{"compound": "CdI2-type HfSe2", "method": "HSE06+D3", "calculated smallest valence-to-conduction band gap at the same k-point [eV]": 2.238, "harmonic mean of the directional hole effective masses [m0]": 0.262, "experimental value": "smallest direct gap = 2.02 eV (1T, reflectivity)"}
{"compound": "monoclinic Zn4Te2SSe", "space_group": "No. 8", "method": "r2SCAN meta-GGA", "calculated smallest valence-to-conduction band gap at the same k-point [eV]": 1.380}
{"compound": "cation-ordered rock-salt Li3NbO4", "method": "DD-RSH-CAM", "calculated smallest valence-to-conduction band gap at the same k-point [eV]": 7.107, "median energy of optical excitations [eV]": 11.94}
{"compound": "monoclinic Tl2PdHg2Cl8", "space_group": "No. 12", "method": "rMS-RPBEl", "calculated smallest valence-to-conduction band gap at the same k-point [eV]": 1.912}
{"compound": "rhombohedral CdZn4S2Se3", "space_group": "No. 160", "system": "+2.4% biaxial strain in the (0001) plane", "method": "HSE06 hybrid DFT", "calculated smallest valence-to-conduction band gap at the same k-point [eV]": 2.196, "E(ε) − E(0) [meV per atom]": 9.320, "mean in-plane normal stress in the tension-positive convention [GPa]": 2.862}
{"compound": "orthorhombic ScHfNO2", "space_group": "No. 24", "method": "mBJ", "calculated smallest valence-to-conduction band gap at the same k-point [eV]": 3.902}
{"compound": "Sr2AuO2I", "space_group": "R-3m", "method": "HSEsol", "calculated smallest valence-to-conduction band gap at the same k-point [eV]": 3.655}
{"compound": "Mg2LuBiO6", "space_group": "R3", "method": "HSE06 hybrid DFT", "calculated smallest valence-to-conduction band gap at the same k-point [eV]": 3.575}
{"compound": "tetragonal Ba2SrHf3O9", "space_group": "No. 123", "system": "at 6 GPa", "method": "GLLB-SC", "calculated smallest valence-to-conduction band gap at the same k-point [eV]": 6.854}
{"compound": "NiAs-type MgS", "space_group": "No. 194", "method": "r2SCAN meta-GGA", "calculated smallest valence-to-conduction band gap at the same k-point [eV]": 4.463}
{"compound": "monoclinic C4O2S4", "space_group": "No. 14", "system": "at 1.5 GPa", "method": "HISS", "calculated smallest valence-to-conduction band gap at the same k-point [eV]": 3.841, "harmonic mean of the directional hole effective masses [m0]": 2.927}
{"compound": "cubic Ba2AlNbO6", "space_group": "No. 225", "system": "+2% biaxial strain in the (111) plane", "method": "HSE06 hybrid DFT", "calculated smallest valence-to-conduction band gap at the same k-point [eV]": 4.430, "E(ε) − E(0) [meV per atom]": 11.51, "mean in-plane normal stress in the tension-positive convention [GPa]": 7.518}
{"compound": "TiO2(B)", "space_group": "No. 12", "system": "-0.5% uniaxial strain along [100]", "method": "HSE06 hybrid DFT", "calculated smallest valence-to-conduction band gap at the same k-point [eV]": 4.558, "experimental value": "unstrained TiO2 (anatase, I41/amd): smallest direct gap = 3.5 eV"}
{"compound": "trigonal GeSi5", "space_group": "No. 164", "system": "-2% uniaxial strain along [0001]", "method": "DFT-LDA", "calculated smallest valence-to-conduction band gap at the same k-point [eV]": 0.811}
{"compound": "triclinic C19H14F6N2", "space_group": "No. 2", "system": "at 0.5 GPa", "method": "DD-RSH-CAM", "calculated smallest valence-to-conduction band gap at the same k-point [eV]": 4.539}
{"compound": "tetragonal HfO2", "space_group": "No. 137", "method": "HSE06 hybrid DFT", "calculated smallest valence-to-conduction band gap at the same k-point [eV]": 6.412, "experimental value": "HfO2 (monoclinic, P21/c): smallest direct gap = 5.61 eV (powder, 300 K, diffuse reflectance)"}
{"compound": "Rb3CoH6", "space_group": "Fm-3m", "system": "+2.4% biaxial strain in the (111) plane", "method": "HSE06 hybrid DFT", "calculated smallest valence-to-conduction band gap at the same k-point [eV]": 4.391, "median energy of optical excitations [eV]": 8.122, "E(ε) − E(0) [meV per atom]": 2.298, "mean in-plane normal stress in the tension-positive convention [GPa]": 1.022}
{"compound": "beta-SbO2", "space_group": "No. 15", "method": "PBEsol+D3", "calculated smallest valence-to-conduction band gap at the same k-point [eV]": 2.188, "experimental value": "SbO2 (Pna21): band gap = 3.26 eV (powder, UV-vis absorption at room temperature)"}
{"compound": "Ga3AlPAs3", "space_group": "Pmm2", "system": "-3% uniaxial strain along [100]", "method": "PBEsol+D3(BJ)", "calculated smallest valence-to-conduction band gap at the same k-point [eV]": 0.914}
{"compound": "trigonal NaLi2AcP2", "space_group": "No. 164", "method": "r2SCANh", "calculated smallest valence-to-conduction band gap at the same k-point [eV]": 1.968}
{"compound": "rhombohedral CdSe", "space_group": "No. 166", "method": "M06-SX", "calculated smallest valence-to-conduction band gap at the same k-point [eV]": 1.398, "harmonic mean of the directional hole effective masses [m0]": 0.349, "experimental value": "CdSe (P63mc): band gap = 1.7 eV (bulk), hole mass = 0.6 m_e (density-of-states)"}
{"compound": "C6H6O4", "space_group": "P21", "method": "HSE06+D3", "calculated smallest valence-to-conduction band gap at the same k-point [eV]": 4.835}
{"compound": "rhombohedral YTlSe2", "space_group": "No. 166", "system": "on the lattice of ScTlSe2", "method": "WC", "calculated smallest valence-to-conduction band gap at the same k-point [eV]": 1.877}
{"compound": "SrMg2Te3", "space_group": "P-3m1", "method": "HSE12s", "calculated smallest valence-to-conduction band gap at the same k-point [eV]": 2.335, "median energy of optical excitations [eV]": 5.154}
{"compound": "Ruddlesden–Popper Ba3Hf2S7", "space_group": "No. 139", "system": "+3.6% shear strain between [110] and [001]", "method": "DFT-LDA", "calculated smallest valence-to-conduction band gap at the same k-point [eV]": 0.828}
{"compound": "rhombohedral CuInSi2O6", "space_group": "No. 146", "system": "+1% biaxial strain in the (0001) plane", "method": "M06-SX", "calculated smallest valence-to-conduction band gap at the same k-point [eV]": 3.145}
{"compound": "orthorhombic Ge2SnSiO8", "space_group": "No. 44", "method": "GW (G₀W₀@PBE)", "calculated smallest valence-to-conduction band gap at the same k-point [eV]": 3.969}
{"compound": "tetragonal BaCu2O2", "space_group": "No. 141", "system": "+2% biaxial strain in the (001) plane", "method": "r2SCAN meta-GGA", "calculated smallest valence-to-conduction band gap at the same k-point [eV]": 1.471}
{"compound": "triclinic C30H32N2O2", "space_group": "No. 2", "system": "at 1 GPa", "method": "DD-RSH-CAM", "calculated smallest valence-to-conduction band gap at the same k-point [eV]": 2.290}
{"compound": "monoclinic RbKCu4Cl4I2", "space_group": "No. 6", "method": "HSE06 hybrid DFT", "calculated smallest valence-to-conduction band gap at the same k-point [eV]": 3.457}
{"compound": "hexagonal BaAl2Ga2O7", "space_group": "No. 176", "system": "at 3 GPa", "method": "RS-DDH", "calculated smallest valence-to-conduction band gap at the same k-point [eV]": 7.205}
{"compound": "tetragonal ScNbO4", "space_group": "No. 141", "method": "HSE06 hybrid DFT", "calculated smallest valence-to-conduction band gap at the same k-point [eV]": 5.107, "harmonic mean of the directional hole effective masses [m0]": 1.358, "experimental value": "ScNbO4 (P2/c): optical gap = 4.8 eV (from a fit with excitons, not a Tauc plot, at room temperature, by diffuse reflectance, on a powder)"}